Q: What does r²SCAN+rVV10 give for BaLa$_{2}$Ir [R3m, no. 160]?
A: The average volume per atom is 39.6 Å³ per atom.

Q: What does r²SCAN+U give for NiV$_{2}$O$_{6}$ [C2/m, no. 12] (element: O)?
A: The surface V_O formation energy is 5.30 eV.

Q: What does band alignment in G0W0 (on r²SCAN's bands) give for the (110) surface plane of Cs$_{3}$InI$_{4}$ [Im$\bar{3}$m, no. 229] (against: Si) (remark: about 0.9 eV more on a face of like energy; the crystal distorts in a learned potential)?
A: The IP (G0W0) is 6.12 eV, the EA (G0W0) is 1.82 eV, the VBO relative to Si (G_0W_0, lowest-energy facet, positive for a VBM below that of Si) is 0.19 eV and the minimum band offset relative to Si (G0W0) is 0.19 eV.

Task: estimate the DFT-r2SCAN result for Li$_{7}$Sr$_{4}$CuSi$_{4}$O$_{16}$ [P$\bar{4}$, no. 81].
Answer: heat of formation -2.79 eV per atom

Q: What does r²SCAN+rVV10 give for AgBeAlTe$_{3}$ [C222$_{1}$, no. 20]?
A: The heat of formation is -0.38 eV per atom.

Task: estimate the r²SCAN+rVV10 result for Sr$_{4}$LaAsSe$_{4}$ [P4$_{2}$/m, no. 84].
Answer: average volume per atom 30.2 Å³ per atom

Q: What does DFT-r2SCAN give for the (10-17) surface of Tl3TeO3F3 [R3m]?
A: The surface energy γ is 0.15 J/m^2.

Task: estimate the a Pourbaix diagram (r²SCAN, with tabulated energies of ions and oxides) result for MnP-type NiSi [Pnma, no. 62] (pH: 7).
Answer: energy above the Pourbaix hull at pH = 7 and E = 0 V 1.56 eV per atom, fraction of non-O, non-H atoms dissolved or released as gas at pH 7 and 0 V 50 % and Pilling–Bedworth ratio for the O-containing solids formed at pH 7 and 0 V 0.0

Task: estimate the r²SCAN+rVV10 result for BaAg$_{2}$SiTe$_{4}$ [I222, no. 23].
Answer: computed band gap 0.18 eV

Q: What does DFT-r2SCAN give for Y-211 (BaY$_{2}$CuO$_{5}$)?
A: The average volume per atom is 13.7 Å³ per atom.
In experiments on it, the volume is 13.65 Å³/atom (diffraction).

Task: estimate the r²SCAN+U result for Ni$_{7}$Al$_{2}$O$_{10}$ [P$\bar{1}$, no. 2].
Answer: theoretical density 5.92 g/cm^3 and energy above the convex hull of competing phases 57 meV atom⁻¹

Q: What does DFT-r2SCAN give for LiMg$_{4}$RhF$_{12}$ [I4$_{1}$md, no. 109]?
A: The elastic shear modulus is 44 GPa and the Young's modulus E is 114 GPa.

Q: What does DFT-r2SCAN give for β-TeO$_{2}$ [Pbca, no. 61]?
A: The heat of formation is -1.02 eV per atom.
In experiments on TeO2 (Pbca), the formation enthalpy is -320.7 kJ/mol (powder, 298.15 K, acid-solution calorimetry in 5 N HCl).

Q: What does r²SCAN+rVV10 give for the (110) surface plane of Sr$_{8}$Sb$_{5}$Br [I$\bar{4}$, no. 82]?
A: The surface energy γ is 0.68 J/m^2.

Q: What does r²SCAN+rVV10 give for Hf$_{2}$S [P6$_{3}$/mmc, no. 194]?
A: The average volume per atom is 19.2 Å³ per atom.

Task: estimate the DFT-r2SCAN result for Na2NiAl10O17 [R-3m].
Answer: elastic shear modulus 86 GPa and Young's modulus E 218 GPa

Task: estimate the r²SCAN+rVV10 result for the (01$\bar{1}$1) surface plane of Sc$_{4}$Zr$_{9}$S$_{24}$ [P$\bar{3}$m1, no. 164].
Answer: surface energy γ 0.83 J/m^2

Task: estimate the DFT-HSE06 result for vysotskite (PdS) [P4$_{2}$/m, no. 84].
Answer: computed band gap 0.85 eV
Measurements on PdS (P42/m) find a band gap of 1.6 eV (approximate, n-type).

Q: What does r²SCAN+rVV10 give for In$_{2}$Te$_{2}$S [Imm2, no. 44]?
A: The donor level depth E$_{C}$ − E$_{D}$ (hydrogenic model) is 14.8 meV, the donor Bohr radius is 39.9 Å and the ε$_{static}$ (point-charge screening) is 12.2.

Q: What does DFT-r2SCAN give for MnFe$_{2}$NiAl$_{4}$ [R$\bar{3}$m, no. 166]?
A: The compression modulus is 126 GPa.

Q: What does DD-r²SCANH with spin-orbit coupling give for NaInO2 [R-3m]?
A: The smallest vertical gap relative to the band gap E$_{g}$, both from DD-r2SCANH is 0.09 eV.

Task: estimate the DFT-r2SCAN result for the (201) surface plane of marcasite-type NiSb$_{2}$ (treated as non-magnetic).
Answer: work function Φ 4.60 eV

Q: What does DFT-r2SCAN give for a V$_{\mathrm{O}}$ (q = 0) center in PbSi$_{17}$O$_{36}$ [I$\bar{4}$, no. 82] (O-rich)?
A: The E$_{form}$ is 2.33 eV.

Task: estimate the DFT-r2SCAN result for Nb4Mo2C5 [C2/m].
Answer: computed band gap 0.00 eV

Task: estimate the DFT-HSE06 result for ZnGaPS [Pmn2$_{1}$, no. 31].
Answer: total magnetic moment per atom 0.00 μ_B/atom

Task: estimate the DFT-r2SCAN result for CaAl2O4 [P63].
Answer: theoretical density 2.94 g/cm^3, energy above the convex hull of competing phases 20 meV atom⁻¹ and cohesive energy of the solid 6.25 eV per atom
Measurements on CaAl2O4 (P21/c) find a density of 2.98 g/cm³ (printed as relative density).

Q: What does HSE06 with spin-orbit coupling give for B4AsP3 [Pmn21]?
A: The minimum direct gap minus fundamental gap from HSE06 with spin-orbit coupling is 0.16 eV and the spin–orbit lowering of the HSE06 gap E$_{g}$ is 0.02 eV.

Task: estimate the DFT-r2SCAN result for Li$_{2}$CaSiO$_{4}$ [I$\bar{4}$2m, no. 121].
Answer: theoretical density 2.97 g/cm^3 and cohesive energy of the solid 5.57 eV per atom

Q: What does DFT-r2SCAN give for Ba3Ir4Zn4 [I-43m]?
A: The mean E$_{vac}$ for a set of vacancies is 1.74 eV.

Task: estimate the r²SCAN+rVV10 result for KSc$_{2}$B$_{2}$O$_{2}$ [R$\bar{3}$m, no. 166].
Answer: theoretical density 3.62 g/cm^3, energy above the convex hull of competing phases 92 meV atom⁻¹, cohesive energy of the solid 6.02 eV per atom and density of states at the Fermi energy 0.18 per eV per atom

Q: What does vdW-DF3-opt2 give for Tl$_{2}$Ge$_{2}$S$_{3}$ [R$\bar{3}$m, no. 166]?
A: The computed smallest direct bandgap minus fundamental bandgap of an isolated layer is 0.14 eV, the monolayer ionization potential is 4.06 eV, the work function difference ΔΦ between the two faces of a free-standing layer is 0.00 eV, the computed ΔE$_{g}$ (free-standing 1L − bulk) is 0.54 eV and the net sheet magnetisation of a free-standing layer is 0 μB per nm².

Q: What does DFT-r2SCAN give for NaNi$_{2}$SnTe$_{2}$ [P$\bar{6}$m2, no. 187]?
A: The average volume per atom is 21.9 Å³ per atom.